Computed values

1. cubic TiS2 in Fd-3m, (001) surface, 12.0 Å film: LDA (remark: doubtful: it includes the strain energy of another functional's geometry) surface energy per unit area 0.60 J m⁻²
2. Mg3SiGe2N3P3 in P31m: PBEsol B0 84 GPa
3. SnSeS(110) surface in Imma, no. 74, film thickness 8.1 Å: r²SCAN calculated minimum direct band gap 1.001 eV
4. B3 aluminium phosphide(110) surface, film thickness 3.9 Å: r2SCAN+rVV10 calculated band gap 2.64 eV; vs experiment: bulk AlP (F-43m): band gap = 2.45 eV (300 K, indirect absorption edge)
5. MnFeNi2 in I-4m2, (100) surface, 5.3 Å film: PBEsol (remark: doubtful: it includes the strain energy of another functional's geometry) surface energy per unit area 2.83 J m⁻²
6. gold aluminum selenide (AuAlSe₂) in Pmn2₁, no. 31, 2D sheet, 3 layers thick: PBEsol+D3(BJ) (remark: doubtful) ionization energy 5.14 eV
7. Al₆As₅P(101̄0) surface in P31m, no. 157, film thickness 12.0 Å: WC ionization energy 5.34 eV
8. Al₂CdSO₃ in R3̄m, no. 166: PBEsol formation energy referenced to the Fd3̄m phases of CdAl₂O₄ and CdAl₂S₄ 163.0 meV per atom
9. CdHgSeTe in R3m, no. 160, V_{Hg}× center, supercell of 28 atoms: LDA calculated highest occupied to lowest unoccupied eigenvalue gap 0.000 eV
10. WP2 in Cmc21, (010) surface, 11.2 Å film: LDA (remark: doubtful: it includes the strain energy of another functional's geometry) surface energy per unit area 1.83 J m⁻²
11. ThSe₂S in Pm, no. 6: rVV10 direction-averaged hole mass mh (harmonic mean) 1.438 m₀, Voigt–Reuss–Hill shear modulus 14.44 GPa, modulus of elasticity (Hill average) 37.79 GPa, highest zone-center phonon frequency of the computed cell 366.7 1/cm, formation energy referenced to the P21/m phases of ThSe₃ and ThS₃ 1.504 meV per atom, Poisson's ratio νH in the Hill approximation 0.309
12. strontium calcium zinc nitride (SrCa₃Zn₂N₄) in Amm2, no. 38: PBEsol Voigt–Reuss–Hill shear modulus 43.58 GPa, modulus of elasticity (Hill average) 111.2 GPa, highest zone-center phonon frequency of the computed cell 687.3 1/cm, formation energy referenced to the I4/mmm phases of Ca₂ZnN₂ and Sr₂ZnN₂ 23.22 meV per atom, Poisson's ratio νH in the Hill approximation 0.276, polycrystalline P-wave velocity 5.954 km/s